Simulation summary

| compound | space group | theory | mean atomic volume [A^3/atom] | experiment |
|---|---|---|---|---|
| ScCuAl4 | #63 | r²SCAN | 16.4 | - |
| ZrF4 | #14 | r²SCAN | 12.0 | ZrF4 (P42/m): volume 12.04 Å³/atom (293 K, diffraction) |
| La4SbTe3 | #65 | r2SCAN+rVV10 | 34.0 | - |
| La4SnTe2S | Imma | r2SCAN+rVV10 | 32.2 | - |